Computed values

Calculations on GaAlSe3 [R3c] with r2SCAN (remark: doubtful: it includes the strain energy of another functional's geometry) yield an energy of formation of -0.71 eV/atom.
Calculations on Sb replacing Sn (site 2 of 2) in ordered Sn0.2Ge0.8 [Cm] (1 in every 6 substituted) with PBE (remark: doubtful: it includes the strain energy of another functional's geometry) yield a substitution energy of 0.43 eV.
Calculations on the (0001) facet of α-gallium sesquioxide [R-3c] (film 6.8 angstroms in thickness) with revTPSS yield an ionization energy of 7.10 eV.
With r²SCAN+rVV10, we obtain for a 2D sheet of 1T-hafnium(IV) selenide (3 ML) a cleavage energy of 0.32 J/m2.
With PBEsol, we obtain for the (100) facet of SnGe2 [C2/m] (H-terminated 6.3 Å slab) an electron affinity of 3.84 eV.
With PBE0@PBE, we obtain for the (11-20) facet of AuAgI2 [R3m] (film 4.6 angstroms in thickness) a theoretical band gap of 3.26 eV.
Calculations on neutral antisite Mo on the Te sublattice (next to 3 Mo) in ordered W0.5Mo0.5STe [P3m1] (24 atoms/cell) with rev-vdW-DF2 yield a mean outward shift of the defect site's first shell of neighbours of -0.071 Å and a largest shift of a host atom of 0.096 Å.
Calculations on the (100) facet of ZrTiN [Cmmm] (film 13.9 angstroms in thickness) with r²SCAN+SOC yield a density of states within about 0.2 eV of the Fermi level of 0.552 states/eV per atom.
Calculations on Sr3Si6N2O12 [P-3] with WC yield a theoretical band gap of 4.67 eV.
Calculations on Sb replacing Pt (site 4 of 4) in ordered PtS0.75Se1.25 [P3m1] (1 in every 12 substituted) with GFN1-xTB (tight binding) yield a density of states within about 0.4 eV of the Fermi level of 0.434 states/eV per atom.
Calculations on the (11-20) surface of HgZn4S5 [R3m] (7.7 Å film) with PBEsol+D3(BJ) (remark: doubtful: it includes the strain energy of another functional's geometry) yield a surface energy of 0.74 J/m2.
With PBEsol, we obtain for Ge replacing Si in fluorite-type cobalt disilicide [Fm-3m] (x_Ge = 6.25%) a lattice constant a of 5.328 Å, a mean distance from the doped site to its 4 nearest neighbours of 2.335 Å and a change in volume per atom of 1.036 %.
In the lab, TaSe2 (P63/mmc) shows a volume of 21.58 Å³/atom (diffraction). Calculations on TaSe2 [P63/mmc] with optB88-vdW yield a volume of 23.0 Å³/atom.
Calculations on a neutral Sn-site vacancy in ordered Si0.5Ge0.25Sn0.25 [P3m1] (36-atom simulation cell, with respect to the elemental phases) with SCAN (remark: doubtful: it includes the strain energy of another functional's geometry) yield a defect formation energy of 1.41 eV.
Experiment gives InAs (F-43m) a shear modulus of 29.5 GPa (isotropic average of measured elastic constants), a Young's modulus of 74 GPa, a C11 of 83.29 GPa (single crystal, 293 K), a C12 of 45.26 GPa (zincblende, 298 K, n-type, ultrasound), a C44 of 39.6 GPa (single crystal, 298 K, adiabatic) and a Poisson's ratio of 0.3. Calculations on zinc-blende indium monoarsenide with PBE+D3 (remark: doubtful) yield a shear modulus (Hill average) of 23.37 GPa, a Young's modulus (Hill average) of 60.73 GPa, an elastic constant C11 of 70.70 GPa, an elastic constant C12 of 40.28 GPa, an elastic constant C44 of 31.17 GPa and a Poisson's ratio (Hill average) of 0.299.
With PET-MAD-S 1.6+D3(BJ) (machine-learned potential), we obtain for the (11-20) facet of ordered In0.5Ga0.5P [P3m1] (film 10.0 angstroms in thickness) a surface energy of 0.79 J/m2.
Calculations on the (10-10) facet of VNbC2 [R-3m] (film 4.4 angstroms in thickness) with PBEsol yield a work function of 4.16 eV.
Calculations on ordered Hf0.5Ti0.5VO4 [P1] with r2SCAN yield a net moment of 0.17 μB/atom.
With revPBE+D3(BJ), we obtain for the (11-20) facet of ilmenite-type magnesium metastannate (film 10.7 angstroms in thickness) an ionization energy of 6.39 eV.
With PBE, we obtain for a neutral Ga-site vacancy in a sheet of ordered In0.5Ga0.5S (36 atoms/cell) (remark: doubtful) a work function of 6.04 eV.
Calculations on a neutral Sn-site vacancy (site 3 of 3) in ordered Sn0.5Si0.5C [P3m1] (36 atoms/cell) with PBE (remark: doubtful: the moment doesn't fit the electron count, so bands are partly filled on this k-mesh) yield a net spin moment of the cell of 2.16 μB and a largest spin moment on one atom of 0.336 μB.
With PBE, we obtain for SiGe5N8 [I-4] an elastic constant C13 of 150.9 GPa, an elastic constant C33 of 281.5 GPa, an elastic constant C44 of 153.7 GPa, a Poisson's ratio (Hill average) of 0.266 and a Vickers hardness (empirical estimate) of 16.22 GPa.
With PBE, we obtain for zinc silicon nitride [R3m] a lattice constant a of 3.086 Å, a lattice constant c of 15.69 Å, a density of 4.678 g/cm³, a mean distance to the nearest neighbour of 1.790 Å and a shortest distance between two atoms of 1.658 Å.
With r2SCAN, we obtain for the (10-10) facet of Mg3Zn2CdO6 [P31m] (film 14.9 angstroms in thickness) a mean distance to the nearest neighbour of 1.959 Å, a distance between the film's outermost nuclei of 13.70 Å and a shortest distance between two atoms of 1.856 Å.
With PBEsol, we obtain for a neutral Si-site vacancy in ZrGe3Si2N8 [R-3m] (28 atoms/cell) (remark: doubtful: the moment doesn't fit the electron count, so bands are partly filled on this k-mesh) a net spin moment of the cell of 0.707 μB and a largest spin moment on one atom of 0.092 μB.
In experiments on SnO2 (P42/mnm), the volume is 11.91 Å³/atom (diffraction). Calculations on anatase-type tin(IV) oxide with PET-OMat-S (machine-learned potential) yield a volume of 14.2 Å³/atom.
Calculations on neutral interstitial F in trirutile iron(III) tellurate (36 atoms/cell) with PBE (remark: not the ground state) yield a density of states within about 0.4 eV of the Fermi level of 0.335 states/eV per atom, a spin polarisation near the Fermi level of -35.92 %, a net spin moment of the cell of 32.38 μB and a largest spin moment on one atom of 3.771 μB.
With HSE06@PBE, we obtain for lutetium(III) fluoride [P-3m1] a theoretical band gap of 9.88 eV.
With r2SCAN, we obtain for the (110) facet of TiVGe2Si2 [F222] (film 6.2 angstroms in thickness) a density of states within about 0.2 eV of the Fermi level of 0.542 states/eV per atom.
With LDA, we obtain for the (100) facet of NaLaCd4P4 [P2/m] (film 21.0 angstroms in thickness) an ionization energy of 4.53 eV.
Calculations on a 2D sheet of orthorhombic stannous selenide [Pnma] (3 ML) with rev-vdW-DF2 yield a mean distance to the nearest neighbour of 2.759 Å, a height between the outermost atoms of 14.57 Å and a mean spacing of the layers of 5.815 Å.
With PBEsol, we obtain for the (110) facet of full-Heusler TiCo2Sn (film 8.5 angstroms in thickness) a mean distance to the nearest neighbour of 2.446 Å, a distance between the film's outermost nuclei of 6.865 Å and a shortest distance between two atoms of 2.354 Å.